DFT results

At the HSE level, half-Heusler YNiBi shows a theoretical Eg^dir of 1.443 eV.

At the HSE06@PBE level, tetragonal hafnium dioxide (under uniaxial strain of +1% in the [001] direction) shows a theoretical VBM–CBM gap of 6.49 eV. As measured, unstrained HfO2 (phase not stated) has a band gap of 5.8 eV (approximate).

At the GGA-PBE level, Pb4S3Se (P2/c) (remark: doubtful) shows a direction-averaged hole mass mh (harmonic mean) of 0.135 m0.

According to PET-OMat-S+D3(BJ) (machine-learned potential), ordered YSc0.5In0.5N2 (Cccm) has a G_VRH of 110.7 GPa, a Young's modulus (Voigt–Reuss–Hill average) of 271.7 GPa, a highest zone-center phonon frequency of the computed cell of 599.0 cm⁻¹, a ΔE vs. I-4m2 order of -4.847 meV per atom, a Poisson's ratio from the Hill-averaged bulk and shear moduli of 0.227 and a speed of sound (longitudinal, polycrystalline) of 7.126 km s⁻¹.

According to HSE06@PBE, SiGe5N8 (Pm) (-1.5% uniaxial strain along [010], other dimensions held) has a theoretical VBM–CBM gap of 4.15 eV.

At the LDA level, rock-salt indium monoarsenide ((111) in-plane biaxial strain of -0.8%) shows an average volume per atom of 21.7 Å3/atom. In experiments on unstrained InAs (F-43m), the volume is 27.79 Å³/atom (diffraction).

At the GGA-PBEsol level, Sc2CuGeN4 (P-6m2) (keeping the Sc2CuSiN4 lattice) shows an average nearest-neighbor distance ⟨dNN⟩ of 1.976 angstrom and an average distance from the Ge site to its 5 nearest neighbors of 1.966 angstrom.

At the GGA-PBE level, strontium nickel tungstate (I4/m) (10 GPa) shows an a-axis length of 5.475 angstrom, a c-axis lattice parameter of 7.884 angstrom, a ρ of 7.220 g/cm^3, an average nearest-neighbor distance ⟨dNN⟩ of 2.055 angstrom and an average distance from the Ni site to its 6 nearest neighbors of 2.009 angstrom. When Sr2NiWO6 (I4/m) at ambient pressure is measured, a = 5.564, c = 7.902 Å (292 K, powder XRD). When Sr2NiWO6 (tetragonal double perovskite, I4/m) is measured, the density is 6.97 g/cm³ (powder, nanostructure, 292 K, X-ray density, nanocrystalline, 49 nm crystallites, XRD Rietveld refinement).

At the MACE-MPA-0 (machine-learned potential) level, YTaO4 (Cmmm) shows an average volume per atom of 13.6 Å3/atom. In experiments on YTaO4 (P2/c), the volume is 12.22 Å³/atom (diffraction).

At the GW (G0W0@LDA) level, c-boron nitride shows a theoretical Eg^dir of 11.07 eV. Measurements on BN (hexagonal layered, P63/mmc) find a smallest direct gap of 6.36 eV (film, 300 K, photocurrent excitation spectroscopy).

At the r²SCANh level, GaAl2P3 (P3m1) (keeping the GaAl2As3 lattice) shows a theoretical Eg^dir of 2.223 eV.

At the rSCAN level, W3VSe4Te4 (P3m1) shows a theoretical VBM–CBM gap of 0.00 eV.

At the PET-OMat-S+D3(BJ) (machine-learned potential) level, CuBiSCl2 (Cmcm) shows an average volume per atom of 21.2 Å3/atom. In experiments on it, the volume is 21.81 Å³/atom (diffraction).

According to LDA, AgGaCl4 (C2/m) (remark: doubtful) has a direction-averaged hole mass mh (harmonic mean) of 1.440 m0.

At the revPBE level, W4FeNiB4 (C2/m) shows an enthalpy of formation of -0.43 eV/atom.

According to HSE06@PBE, cadmium(II) sulfide (P6_3mc) (+1.5% uniaxial deformation along [0001], cell otherwise fixed) has a theoretical Eg^dir of 2.011 eV. In the lab, unstrained CdS (sphalerite, F-43m) shows a band gap of 2.42 eV (298 K).

At the PW91 level, GeTiO4 (Cmmm) shows an electron effective mass of 0.56 m0.

At the r²SCAN+D3(BJ) level, Ga4S3Te3 (C2/m) (at 3 GPa) shows an a-axis length of 18.37 angstrom, a b-axis length of 3.644 angstrom, a c-axis lattice parameter of 6.667 angstrom, a ρ of 5.720 g/cm^3, an average nearest-neighbor distance ⟨dNN⟩ of 2.452 angstrom and an average distance from the Ga site to its 6 nearest neighbors of 2.681 angstrom.

At the PBE0@PBE level, spinel cadmium aluminum oxide shows a theoretical Eg^dir of 5.134 eV.

At the LDA level, CrMoN2 (R-3m) (remark: not the ground state; doubtful: it includes the strain energy of another functional's geometry) shows an enthalpy of formation of -0.85 eV/atom.

At the GGA-PBEsol level, CaNdV2O5 (P4/mmm) (remark: doubtful: the cells may be in different spin or electronic states, so their differences needn't come from the stated change) shows an electronic DOS in a window of about ±0.2 eV centered on the Fermi energy of 1.075 states/eV per atom and a spin polarization near the Fermi level of 56.02 %.

At the PBEsol+U level, CuInS2 (P63/mmc) (remark: without LO-TO splitting) shows a highest phonon wavenumber at q = 0 (without LO–TO splitting) of 442 cm⁻¹. When CuInS2 (I-42d) is measured, the highest zone-centre phonon is 328 cm⁻¹ (infrared spectroscopy).

According to GGA-PBE, ordered Zr0.75Ti0.25O2 (I-42m) (remark: doubtful: it includes the strain energy of another functional's geometry) has an enthalpy of formation of -3.31 eV/atom.

According to GGA-PBE, Ta (Im-3m) has an average volume per atom of 18.2 Å3/atom. Experimentally, it has a volume of 18.06 Å³/atom (diffraction).

At the GGA-PBEsol level, Ta2WC3 (C2/m) (10 GPa) shows an electronic DOS in a window of about ±0.4 eV centered on the Fermi energy of 0.350 states/eV per atom.

According to GGA-PBEsol, BaCoSO (Cmcm) (under uniaxial strain of +2.25% in the [010] direction) has a net spin moment of 0.71 μB per atom.

According to GGA-PBEsol, nickel tungsten oxide (P2/c) (under uniaxial strain of +2% in the [100] direction) (remark: not the ground state) has a maximum spin magnetic moment on a single atom of 1.504 Bohr magnetons, a strain energy per atom of 1.946 meV per atom and a uniaxial stress (+ tensile, − compressive) of 3.044 GPa. Measurements on unstrained NiWO4 (P2/c) find an ordered moment of 2.25 μB (single crystal, for Ni, single-crystal neutron diffraction).

At the PET-OMat-S (machine-learned potential) level, ordered In0.5Ga0.125Al0.375N (Cm) shows a bulk modulus B0 of 145 GPa.

According to GFN1-xTB (tight binding), GeSi3 (P-4m2) (+2% biaxial strain in the (100) plane, other dimensions held) (remark: without LO-TO splitting) has a highest phonon wavenumber at q = 0 (without LO–TO splitting) of 408 cm⁻¹. In experiments on Si0.75Ge0.25 (diamond-type random alloy, Fd-3m), the highest zone-centre phonon is 502 cm⁻¹ (film, 300 K, Raman scattering).

At the GGA-PBEsol level, Li4InVO6 (Cm) shows a lowest zone-centre optic mode frequency (negative when imaginary) of 123.1 cm⁻¹.

According to GGA-PBEsol, TiCu (R-3m) has an a-axis length of 2.660 angstrom, a c-axis lattice parameter of 13.55 angstrom, a ρ of 6.685 g/cm^3 and an average nearest-neighbor distance ⟨dNN⟩ of 2.660 angstrom. Experiment gives TiCu (amorphous) a density of 6.25 g/cm³.

According to EAM (force field), L10 NiFe (+1.8% [110]/[001] shear strain) has a strain energy per atom of 3.455 meV per atom and a stress in shear of 5.948 GPa.